Task: estimate the PET-MAD-S 1.6 (machine-learned potential) result for ordered In0.5Al0.5N (P3m1).
Answer: lowest optical phonon frequency at Γ (imaginary shown as negative) 70.71 cm^-1

Task: estimate the DFT (PBEsol) result for indite (FeIn2S4) (spin-unpolarized).
Answer: a-axis length 10.34 Å, mass density 4.975 g/cm3 and nearest-neighbor distance averaged over all atoms 2.280 Å
When FeIn2S4 (indite (thiospinel), Fd-3m) is measured, the density is 4.588 g/cm³ (calculated from X-ray cell). When FeIn2S4 (indite, Fd-3m) is measured, a = 10.618 Å (disordered cation model).

Q: What does DFT (PBE) give for MgHfSi2O7 (C2) (+1.5% uniaxial strain along [010])?
A: The calculated minimum direct band gap is 4.789 eV.

Q: What does PBE+D3 give for GaSb-I (-0.8% strain applied along the [001] axis)?
A: The calculated energy band gap is 0.00 eV.
When unstrained GaSb (zincblende, F-43m) is measured, the band gap is 0.7 eV (300 K).

Task: estimate the PET-OMat-S (machine-learned potential) result for Ge2 Pb1 Si1 (P3m1).
Answer: G_Hill 26.53 GPa, E_VRH 66.98 GPa, single-crystal elastic constant C11 82.28 GPa, single-crystal elastic constant C12 31.92 GPa, single-crystal elastic constant C13 24.86 GPa and single-crystal elastic constant C33 95.40 GPa

Task: estimate the SevenNet-l3i5 (machine-learned potential) result for B1 N2 Sc1 (C2/m) ((001)-plane biaxial strain: +2.4%).
Answer: total energy per atom referenced to zero strain 13.78 meV per atom and average of the two in-plane principal stresses (tension taken as positive) 9.115 GPa

Q: What does RPBE give for the bismuth niobium oxide BiNbO4 (I-4m2) (remark: doubtful)?
A: The average electron effective mass is 0.50 m0.

Q: What does optB88-vdW give for SiGe (P-6m2)?
A: The incompressibility is 72 GPa.

Task: estimate the PBEsol0 result for ordered NaCl0.8Br0.2 (R-3m) ((0001)-plane biaxial strain: -2.25%).
Answer: calculated minimum direct band gap 6.077 eV

Task: estimate the r2SCAN meta-GGA result for Ni1 O4 Te1 (P2_1/c).
Answer: magnetization M 0.00 μ_B/atom

Q: What does rev-vdW-DF2 give for ordered WS0.5Se1.5 (P-6m2)?
A: The mass density is 8.847 g/cm3, the nearest-neighbor distance averaged over all atoms is 2.514 Å, the a-axis length is 3.267 Å and the lattice parameter c is 25.85 Å.

Q: What does DFT (PBEsol) give for Mg2Co3O5 (Imm2)?
A: The E_f is -1.43 eV/atom.